Simulation summary

Calculations on AsAl$_{3}$N$_{4}$ [P$\bar{4}$3m, #215] with PW91 yield a mean density of states in a window of roughly ±0.2 eV centred on E$_{F}$ of 0.232 states/eV per atom.
Calculations on Cs3CoBr5 [I4/mcm] (-1% biaxial strain in the (001) plane) with rSCAN yield a maximum site-projected spin moment of 2.460 Bohr magnetons.
Calculations on MnCr$_{3}$Se$_{4}$ [P2/m, #10] with RPBE yield a mean density of states in a window of roughly ±0.2 eV centred on E$_{F}$ of 0.757 states/eV per atom, a spin polarization around the Fermi energy of -19.08 % and a maximum site-projected spin moment of 3.729 Bohr magnetons.
With rSCAN, we obtain for NbZrPb$_{2}$O$_{6}$ [P4mm, #99] (remark: doubtful: it includes the strain energy of another functional's geometry) a ΔE$_{f}$ of -2.44 eV per atom.
With PBEsol, we obtain for Sc$_{4}$N$_{3}$F$_{3}$ [C2, #5] (uniaxially strained by +2% along [100]) a cell volume per atom of 12.7 Å^3/atom.
With PBE, we obtain for CaHCl [P63/mmc] a lowest optical phonon frequency at Γ (imaginary shown as negative) of 104.7 cm^-1 and a relative permittivity ε$_{r}$ (electronic contribution, averaged over directions) of 3.718.
Calculations on YbSi [Cmcm] (+1% biaxial strain in the (100) plane) with r2SCAN yield a cell volume per atom of 23.2 Å^3/atom.
With MACE-MPA-0 (machine-learned potential), we obtain for Mo$_{3}$TiN$_{4}$ [P$\bar{6}$m2, #187] (uniaxially strained by +0.8% along [11$\bar{2}$0]) a cell volume per atom of 10.0 Å^3/atom.
With PBEsol, we obtain for InGa2PAs2 [Imm2] a ΔE$_{f}$ of -0.29 eV per atom.
Calculations on ordered In$_{0.25}$Ga$_{0.25}$Al$_{0.5}$P [P3m1, #156] (P3m1-ordered, unlike-pair fraction 10%) with r2SCAN (remark: doubtful: it includes the strain energy of another functional's geometry) yield an energy per atom referenced to the P3m1-ordered phase with 40% unlike pairs of -0.238 meV atom⁻¹.
With rev-vdW-DF2, we obtain for Pb$_{2}$ZnO$_{3}$ [P4/nmm, #129] a computed VBM–CBM gap of 0.54 eV.
Calculations on CaMnCo10 [P6/mmm] with rev-vdW-DF2 yield a cell volume per atom of 12.8 Å^3/atom.
Calculations on ordered Pt$_{2}$Ge$_{0.75}$Si$_{0.25}$ [Pmm2, #25] with r2SCAN yield a mean density of states in a window of roughly ±0.4 eV centred on E$_{F}$ of 0.360 states/eV per atom.
Calculations on TaScBa$_{2}$O$_{6}$ [P4/mmm, #123] (-3.6% isotropic strain within the (001) plane) with PBE yield a lowest optical phonon frequency at Γ (imaginary shown as negative) of -61.01 cm^-1.
With SCAN, we obtain for LiCu5 [P6/mmm] a mean density of states in a window of roughly ±0.2 eV centred on E$_{F}$ of 0.278 states/eV per atom.
With PBE, we obtain for Cd2SSe [P4/mmm] (at 2 GPa) a cell volume per atom of 21.5 Å^3/atom.
Calculations on Co$_{3}$W$_{3}$Ge$_{2}$Si [P$\bar{6}$2m, #189] (same cell size and shape as Ti$_{3}$Co$_{3}$Ge$_{2}$Si) with LDA yield a computed VBM–CBM gap of 0.00 eV.
Calculations on ordered In$_{0.5}$Ga$_{0.5}$Te [R3m, #160] with PBE+D3(BJ) yield a cell volume per atom of 32.3 Å^3/atom.
Calculations on a 2D sheet of nickel(II) telluride with r2SCAN yield a computed VBM–CBM gap of 0.00 eV.
Calculations on Ruddlesden-Popper barium orthoplumbate with PBEsol yield a computed VBM–CBM gap of 1.38 eV. Experiment gives it a band gap of 1.7 eV (tetragonal, powder).
Calculations on ordered Ga$_{0.75}$Al$_{0.25}$As [Amm2, #38] (P = 6 GPa) with GFN1-xTB (tight binding) (remark: without LO-TO splitting) yield a highest phonon wavenumber at q = 0 (without LO–TO splitting) of 372 cm^-1.
With r2SCAN, we obtain for ZrTa3C4 [C2/m] (+1% biaxial strain in the (001) plane) a mean density of states in a window of roughly ±0.4 eV centred on E$_{F}$ of 0.281 states/eV per atom, an E$_{strained}$ − E$_{unstrained}$ of 4.821 meV atom⁻¹ and a mean in-plane stress σ$_{∥}$ (positive = tensile) of 6.671 GPa.
Calculations on Heusler Ni2MnSn [Fm-3m] with PBEsol yield a cell volume per atom of 13.2 Å^3/atom. Experiment gives it a volume of 13.91 Å³/atom (diffraction).
With PET-OMat-S (machine-learned potential), we obtain for ordered PdSi$_{0.25}$Ge$_{0.75}$ [Pm, #6] a bulk elastic modulus of 127 GPa.
With PBE, we obtain for GaAl2PAs2 [P3m1] (+1.5% biaxial strain in the (0001) plane) a cell volume per atom of 23.2 Å^3/atom.
With PBE, we obtain for SnMg$_{3}$O$_{4}$ [Cmmm, #65] a cell volume per atom of 11.6 Å^3/atom.
Calculations on ordered Hf$_{0.5}$Ti$_{0.5}$TaN$_{2}$ [P2/m, #10] with SevenNet-l3i5 (machine-learned potential) yield a cell volume per atom of 10.8 Å^3/atom.
Calculations on Sn$_{6}$Cu$_{2}$Ni$_{3}$Co [P$\bar{3}$m1, #164] with SevenNet-l3i5 (machine-learned potential) yield a cell volume per atom of 17.8 Å^3/atom.
Calculations on Al7As2Sb5 [R3m] with LDA yield a ΔE$_{f}$ of -0.25 eV per atom.
With PBEsol, we obtain for ZnCa$_{4}$O$_{5}$ [R$\bar{3}$m, #166] a ΔE$_{f}$ of -2.71 eV per atom.
With LDA, we obtain for NaNCO [R3m] a low-frequency dielectric constant of 4.1.
With PBEsol, we obtain for Bi$_{2}$MnSr [P4/nmm, #129] a ρ$_{calc}$ of 8.200 g/cc, a nearest-neighbor distance averaged over all atoms of 3.045 Å, an a of 4.500 Å, a c-axis lattice parameter of 11.21 Å and an average distance from the Sr site to its 12 nearest neighbors of 3.541 Å.